Simulation summary

Formula; Symmetry; System; lab value; Functional; Remark; Result
C4H12AuN2O6; C2/c, No. 15; -; -; HSE06+D3(BJ); -; calculated band gap E_g 0.0 eV
CoPt5Zn4; P4/mmm; -0.5% biaxial strain in the (001) plane; -; SevenNet-0 (machine-learned potential); -; volume per atom 15 Å³ per atom
hexagonal close-packed Al; -; uniaxially strained by -1.6% along [0001]; unstrained Al (Fm-3m): volume = 16.60 Å³/atom (diffraction); r²SCAN+D3(BJ); doubtful: the k-mesh, or the interpolation on it, may be too coarse; volume per atom 15 Å³ per atom
Sn4AgCu3Zr2; C222, No. 21; -; -; r2SCAN; -; heat of formation 0.0 eV/atom
ZrSc8N6; R-3, No. 148; under 4.5 GPa; -; PBEsol; -; D(E) averaged from about 0.4 eV below to about 0.4 eV above E_F 0.348 states/eV per atom
VMnCoPd; Pmmm; -; -; r2SCAN; doubtful; softest optical mode frequency at q = 0 (negative if unstable) 158.4 1/cm
ZnCu2SiS3Te; P1, No. 1; -; -; evGW0@r²SCAN; -; calculated band gap E_g 1.4 eV
D03-ordered AlFe3; -; uniaxially strained by +1.5% along [110]; unstrained AlFe3 (Fm-3m): saturation moment per atom = 1.3 μB; MS-B86bl; doubtful: the cells may differ in a second way, such as a distortion that only some of them made, so their differences needn't come from the stated change; net magnetic moment μ 1.7 μ_B/atom
C18H8N4O2; C2/m, No. 12; uniaxially strained by -1% along [100]; -; rVV10; doubtful; conduction-band effective mass 1.33 m0
1T-NbS2; P-3m1; -; -; GFN1-xTB (tight binding); -; volume per atom 15 Å³ per atom
CrB-type ScSi; -; under biaxial strain of +2% in the (100) plane; -; PET-OMAD-S (machine-learned potential); -; volume per atom 18 Å³ per atom
ZrTi2VC4; C2/m; -2.4% biaxial strain in the (001) plane; -; r2SCAN; -; "a-axis lattice constant 10.03 angstrom; cell parameter along the b axis 3.034 angstrom; c-axis lattice parameter 5.457 angstrom; ρ_calc 5.801 g/cm³; mean nearest-neighbour distance 2.125 angstrom; shortest bond length from C to its first coordination sphere 2.107 angstrom"
ordered CsPbI0.75Cl2.25; Pm, No. 6; under biaxial strain of +2% in the (100) plane; -; M05-2X; -; calculated band gap E_g 5.9 eV
Sr4Au3Sb; I4/mmm; +2% biaxial strain in the (001) plane, other dimensions held; -; PET-OMAD-S (machine-learned potential); -; "energy difference ΔE with respect to the unstrained lattice 6.662 meV/atom; average in-plane stress (tensile positive) 1.847 GPa"
Ni6CoMn; Pmm2, No. 25; uniaxially strained by -0.75% along [001]; -; MEAM (force field); -; volume per atom 11 Å³ per atom
BiSbSeTe2; R3m, No. 160; -; -; optB88-vdW; -; calculated band gap E_g 0.2 eV